hexagonal Na2TaVS4 (space group P-62m, hexagonal) by r2SCAN → volume 17.1 Å³/atom
4H-SiC (space group P63mc) by rMGGAC → computed band gap 2.90 eV; vs experiment: band gap = 3.26 eV (4H, below 5 K)
ceria (CeO2) by LDA (VWN) → computed smallest direct gap 2.067 eV; vs experiment: smallest direct gap = 3.37 eV (fluorite, powder, diffuse reflectance)
Pt2Zr2MoWS12 (space group C2) by rev-vdW-DF2 → computed band gap 0.00 eV
tetragonal sodium hexafluorotantalate (space group P4_2/mcm, tetragonal) by r2SCAN → formation energy -3.46 eV/atom
cubic La3Cu3Sb4 (space group I-43d, cubic) by LDA → computed band gap 0.26 eV
triclinic C4H12I4N2 (space group P-1, triclinic) by PBEsol → static dielectric constant 9.8
monoclinic MgHg2Se3 (space group Cc, monoclinic) by revTPSS (remark: doubtful: it includes the strain energy of another functional's geometry) → formation energy -0.53 eV/atom
orthorhombic Au2Ag6Bi (space group Immm, orthorhombic), under 6 GPa pressure by r2SCAN (remark: doubtful: the k-mesh, or the interpolation on it, may be too coarse) → density of states within about 0.2 eV of the Fermi level 0.229 states/eV per atom
monoclinic Sn7Ge5Si2 (space group Cm, monoclinic) by PET-MAD-S 1.6 (machine-learned potential) (remark: without LO-TO splitting) → highest zone-center phonon frequency 359 cm-1
trigonal Sc2HfN3 (space group P-3m1, trigonal) by PET-OMAD-S (machine-learned potential) → formation energy -2.12 eV/atom
A15 niobium-germanium, (111) biaxial strain, ε∥ = -1.5%, ε⊥ = 0 by HSE06 (remark: doubtful: the cells may differ in a second way, such as a distortion that only some of them made, so their differences needn't come from the stated change) → density of states within about 0.2 eV of the Fermi level 0.965 states/eV per atom
Mg3Sc4Al (space group P4/mmm) by PBEsol → elastic constant C33 66.64 GPa, elastic constant C44 66.82 GPa, Poisson's ratio (Hill average) 0.263, longitudinal speed of sound in a polycrystal 6.099 km/s, transverse speed of sound in a polycrystal 3.456 km/s, elastic Debye temperature 411.0 K
trigonal potassium hexafluororhenate(IV) (space group P-3m1, trigonal) by HSE06 → net magnetic moment 0.33 μB/atom
tetragonal AgAlSiO4 (space group I-4, tetragonal), at the lattice parameters of AgAlGeO4 by r2SCAN → mean distance to the nearest neighbour 1.767 Å, mean distance from the Si site to its 4 nearest neighbours 1.633 Å
orthorhombic TiSSe (space group I2_12_12_1, orthorhombic), ε_[010] = +1%, uniaxial by PBEsol → volume 25.7 Å³/atom
rhombohedral LaAlAs2O6 (space group R-3, rhombohedral) by r2SCAN → computed band gap 3.36 eV
monoclinic C8H6N2S6 (space group P2_1/c, monoclinic), under 0.5 GPa pressure by r2SCAN+D3(BJ) → longest distance from C to its first shell of neighbours 1.447 Å, change in volume -3.789 %
ZrSi2 (space group Cmcm) by MVS → density of states within about 0.2 eV of the Fermi level 0.221 states/eV per atom
B27 titanium monosilicide, +2.25% shear deformation between [001] and [010] by TM → density of states within about 0.2 eV of the Fermi level 0.296 states/eV per atom
berndtite (tin disulfide) (space group P-3m1, trigonal) by GW (G0W0 from PBE) → computed band gap 2.28 eV; vs experiment: band gap = 2.1 eV (berndtite)
orthorhombic W2VSnS8 (space group Imm2, orthorhombic) by LDA (remark: doubtful: it includes the strain energy of another functional's geometry) → formation energy -0.71 eV/atom
monoclinic CaLaY2Te4 (space group P2/m, monoclinic), ε_[001] = +1.6%, uniaxial by PBEsol → density of states within about 0.2 eV of the Fermi level 0.523 states/eV per atom, energy relative to the unstrained cell 0.977 meV/atom, uniaxial stress, positive in tension 0.655 GPa
RuO4 (space group C2/c), -1% biaxial strain in the (001) plane by BEEF-vdW → energy relative to the unstrained cell 0.461 meV/atom, mean in-plane stress, positive in tension -0.220 GPa